B2 W$_{0.5}$Mo$_{0.5}$, +2% (001) biaxial strain / DFT (LDA) / V/N 15.6 Å³/atom
tetragonal Li$_2$GeI$_4$ in I4/mmm / SCAN / directionally averaged hole effective mass (harmonic mean) 0.146 mₑ
Nb2MoO8 in Cmm2, -2.4% uniaxial strain along [010] / DFT-HSE06 / computed VBM–CBM gap 2.71 eV
Heusler TiCo$_2$Al / LDA+SOC / average DOS within approximately ±0.2 eV of the Fermi level 0.787 states/eV per atom / maximum local spin moment 0.343 μ_B / max. abs. orbital moment on a single atom 0.007 μ_B; vs experimental value: ordered moment = 0.35 μB (for Co)
trigonal K$_2$SrPbSi$_2$O$_7$ in P3 / SevenNet-0 (machine-learned potential) (remark: without LO-TO splitting) / top zone-centre optical mode 919 1/cm
trigonal YAuTe$_2$ in P-3m1 / B1WC / computed E$_g$^dir 1.368 eV
monoclinic ordered Y$_2$S$_{0.5}$Se$_{2.5}$ in C2/m / PET-OMAD-S (machine-learned potential) / bulk elastic modulus 41 GPa
cubic NiAl$_2$ in Fm-3m, at the lattice parameters of PdAl$_2$ / PBEsol+DMFT / largest screened d-shell local moment in the paramagnetic phase 0.025 μ_B / largest equal-time local magnetic moment of any d shell 0.950 μ_B / m*/m$_{band}$ 1.088
LaCuN3 in R-3m, on the lattice of LaCuO3 / DFT-r2SCAN / mean NN distance 2.085 angstrom / ⟨d$_{NN}$⟩ (N site, 2-fold coordination) 1.929 angstrom
tetragonal Mn$_2$Ti$_2$CSi$_2$ in I4/mmm / DFT-r2SCAN / total magnetic moment per atom 0.48 μ_B/atom
ScCr2Ge2 in I4/mmm, -1.5% biaxial strain in the (001) plane / SOGGA / average DOS within approximately ±0.2 eV of the Fermi level 0.544 states/eV per atom / maximum local spin moment 1.810 μ_B / strain energy E$_s$ 4.524 meV per atom / average in-plane stress (tensile positive) -2.767 GPa
orthorhombic SrCaTi$_4$O$_8$ in Amm2 / BEEF-vdW / average DOS within approximately ±0.4 eV of the Fermi level 0.457 states/eV per atom